Compound	Symmetry	lab value	Theory	Remark	Volume [Å³/atom]
In4P2AsSb	Pm	-	r²SCAN	-	28.7
Pb2RuTaO6	P4/mmm	-	r²SCAN	-	12.9
Al3ScGaInN6	Cm, #8	-	PBEsol	-	11.9
ordered Si0.5Ge0.5	P1, #1	-	LDA	-	18.5
ZrHfBaCaO6	Pm, #6	-	PBEsol	-	13.9
SnZnMgSiN4	I-4, #82	-	PBE	-	12.3
GaInS3	C2/m, #12	-	PBEsol	-	21.4
dhcp Co	P63/mmc	Co (Fm-3m): volume 11.13 Å³/atom (291 K, diffraction)	EAM (force field)	-	11.2
marcasite CrSb2	-	volume 22.59 Å³/atom (diffraction)	PBEsol	not the ground state; doubtful: it relaxed to a cell whose proportions differ from the given one's by over 8%	21.3
SnGe3Si8	Cm, #8	-	GFN1-xTB (tight binding)	-	23.2
ordered Sc0.5In0.5N	Pmm2, #25	-	SevenNet-l3i5 (machine-learned potential)	-	12.3
CoIn2Li3O6	C2/m, #12	-	r²SCAN	-	10.0
In2ZnTe2Se2	Fmm2, #42	-	r²SCAN	-	31.1
MnVO4	Cmmm	-	MACE-MPA-0 (machine-learned potential)	-	10.8
In5P2AsSb2	R3m	-	MACE-MPA-0 (machine-learned potential)	-	30.9
SnCdAu3	P3m1, #156	-	MACE-MPA-0 (machine-learned potential)	-	22.1
PdPtGeSi	Pmn2_1, #31	-	LDA	-	15.2
Hg2SO4	P2/c	volume 16.59 Å³/atom (295 K, diffraction)	MACE-MPA-0+D3(BJ) (machine-learned potential)	-	17.3
Ga2In3AlN6	P1, #1	-	MACE-MPA-0+D3(BJ) (machine-learned potential)	-	13.2
BiSbTe3	R3m	-	PBE+D3(BJ)	-	32.3
SrSnP	P4/nmm	-	PBEsol	-	27.7
CdHg3Se4	P-43m	-	PBE	-	30.6
LuF3	P-3m1	-	PBEsol	-	13.8
Sc2AgNaSe4	P4/mmm, #123	-	LDA	-	20.1